First-principles data

- In2Ga2BAs5 in R3m, (11-20) surface, 6.0 Å film: v2-sregTM ionization potential 4.75 eV
- Ru<sub>5</sub>Rh<sub>3</sub>Pt<sub>2</sub> in P3m1, #156, point defect Cu<sub>Rh</sub> (site 3 of 3), 16.7% Cu doping: HSE06 density of states N(E) averaged over approximately E<sub>F</sub> ± 0.4 eV 0.825 states/eV per atom
- Sc<sub>4</sub>Se<sub>3</sub>Te<sub>3</sub> in C2/m, #12: GLLB-SC (remark: doubtful) effective mass of electrons 0.64 m₀
- (010)-oriented Hf<sub>2</sub>TiN surface in Immm, #71, 4.1-Å-thick slab: r2SCAN E<sub>surf</sub> 1.92 J/m2
- HfNi4P2 in P42/mnm: r2SCAN volume per atom 11.9 Å3/atom
- (100)-oriented MgAg<sub>2</sub>GeS<sub>4</sub> surface in I-4, #82, 11.3-Å-thick slab: HSE06 E<sub>surf</sub> 0.55 J/m2
- IrRhGe4 in I41/amd, (110) surface, 6.2 Å film: rVV10 (remark: doubtful: it includes the strain energy of another functional's geometry) E<sub>surf</sub> 1.00 J/m2
- Tl<sub>3</sub>AsO<sub>4</sub> in P6<sub>3</sub>, #173: LDA (remark: doubtful: it includes the strain energy of another functional's geometry) E<sub>f</sub> -1.09 eV atom⁻¹
- Sr<sub>2</sub>Au<sub>4</sub>Ge<sub>3</sub>Sb in C222, #21, point defect Ca<sub>Sr</sub>, sublattice concentration 1/6: r2SCAN a-axis lattice constant 6.377 angstrom, b lattice parameter 6.378 angstrom, lattice parameter c 11.04 angstrom, average bond length at the dopant site (17 nearest neighbors) 3.502 angstrom, atomic volume change ΔΩ/Ω<sub>0</sub> -0.656 %
- CsP3Zn4 in P4/mmm, tetragonal, K substitutional on Cs, 1-in-4 replacement: LC-ωPBE calculated widest DOS gap near the Fermi level E<sub>F</sub> 5.198 eV, calculated energy of the lowest unoccupied state relative to the highest occupied state 5.198 eV
- NbMo<sub>5</sub>PtAg in Pmm2, #25, point defect Au<sub>Ag</sub>, sublattice concentration 1/4: vdW-DF3-opt2 density of states N(E) averaged over approximately E<sub>F</sub> ± 0.4 eV 1.000 states/eV per atom
- La2Au3AgAl4 in C222: BLYP density of states N(E) averaged over approximately E<sub>F</sub> ± 0.4 eV 0.562 states/eV per atom
- Ta<sub>3</sub>B<sub>2</sub> in P4/mbm, #127: r2SCAN density of states N(E) averaged over approximately E<sub>F</sub> ± 0.4 eV 0.267 states/eV per atom
- TlFeSe2 in C2/m: r2SCAN (remark: not the ground state; doubtful) volume per atom 24.5 Å3/atom; vs measured: volume = 25.75 Å³/atom (diffraction)
- Pt<sub>5</sub>S<sub>4</sub>Se<sub>5</sub>Te in P3m1, #156, point defect In<sub>Pt</sub> (site 3 of 5), sublattice concentration 1/15: rVV10 substitution energy 0.09 eV
- Ta<sub>3</sub>Mo<sub>5</sub> in P4/mmm, #123, vanadium atom occupying a Mo lattice site (next to 2 Mo and 6 Ta), sublattice concentration 1/20: HSE12 density of states N(E) averaged over approximately E<sub>F</sub> ± 0.4 eV 0.480 states/eV per atom
- NaAgIn<sub>2</sub>Te<sub>4</sub> in I-4, #82, point defect Pb<sub>Ag</sub>, sublattice concentration 1/4: r2SCAN a-axis lattice constant 6.887 angstrom, lattice parameter c 12.66 angstrom, average bond length at the dopant site (4 nearest neighbors) 3.139 angstrom, atomic volume change ΔΩ/Ω<sub>0</sub> 3.705 %
- PtPdCu<sub>2</sub>, (110)-cut slab, roughly 8 angstroms thick: LDA vacuum work function 5.59 eV
- HfTiTe<sub>4</sub> in P2/m, #10, freestanding sheet, 3-layer stack: HSE06+D3(BJ) density of states N(E) averaged over approximately E<sub>F</sub> ± 0.2 eV 0.184 states/eV per atom
- La5Cu4Zn in P4/mmm: PBEsol E<sub>f</sub> -0.11 eV atom⁻¹
- (11-20)-oriented YCuP surface in P-6m2, #187, 7.8-Å-thick slab: r2SCAN E<sub>surf</sub> 1.60 J/m2
- W3MoGeSi7 in Imm2, neutral Ge-on-Si antisite (site 2 of 5), 36-atom cell, from the pure elements: r2SCAN+SOC (remark: doubtful: it includes the strain energy of another functional's geometry) formation energy 0.76 eV
- Rb<sub>5</sub>CuBi<sub>2</sub> in R-3m, #166: TASK effective mass of electrons 0.25 m₀
- Co<sub>2</sub>NiPt<sub>7</sub>Pd<sub>2</sub> in I4mm, #107: PET-OMat-S (machine-learned potential) shear modulus (VRH average) 72.30 GPa, modulus of elasticity (Hill average) 193.3 GPa, max. Γ phonon freq. (computed cell) 231.6 cm⁻¹, polycrystalline Poisson's ratio ν (Hill average) 0.337, isotropic aggregate V<sub>P</sub> 4.184 km s⁻¹, transverse wave speed c<sub>T</sub> in a polycrystalline solid 2.075 km s⁻¹
- InAl<sub>5</sub>N<sub>3</sub>P<sub>3</sub> in P3m1, #156: r2SCAN+D3(BJ)+SOC density of states N(E) averaged over approximately E<sub>F</sub> ± 0.4 eV 0.077 states/eV per atom
- (100)-oriented Ti<sub>2</sub>NiAl surface in I4/mmm, #139, 8.2-Å-thick slab: optPBE-vdW (remark: doubtful: it includes the strain energy of another functional's geometry) E<sub>surf</sub> 1.83 J/m2
- Au5Sn in R32, Pb substituting for Sn, 1 in 4: r2SCAN average bond length at the dopant site (12 nearest neighbors) 3.038 angstrom, atomic volume change ΔΩ/Ω<sub>0</sub> 1.320 %
- Sc<sub>2</sub>Ni<sub>2</sub>Se<sub>7</sub> in Fd-3m, #227: PBEsol density of states N(E) averaged over approximately E<sub>F</sub> ± 0.4 eV 0.405 states/eV per atom
- Ga<sub>2</sub>Al<sub>3</sub>InN<sub>6</sub> in P1, #1: GW (G0W0 from HSE06) calculated E<sub>g</sub> 3.98 eV
- PbSnS<sub>2</sub> in R3m, #160: r2SCAN+rVV10 a-axis lattice constant 4.025 angstrom, lattice parameter c 22.37 angstrom
- TiMoS<sub>2</sub>Se<sub>2</sub> in P3m1, #156, neutral point defect V<sub>Ti</sub>, 24-atom supercell, referenced to the pure elements: r2SCAN+D3(BJ) (remark: doubtful: the cell, or its vacuum, may be too small for this result) formation energy 4.74 eV
- LiYbO<sub>2</sub>, (001)-cut slab, thickness ≈ 7 Å, Y substituted for the outermost Yb: PBEsol (remark: doubtful) mean nearest-neighbour distance 2.196 angstrom, thickness between the outermost atoms 5.588 angstrom, substituent–host nearest-neighbor distance in the film 2.196 angstrom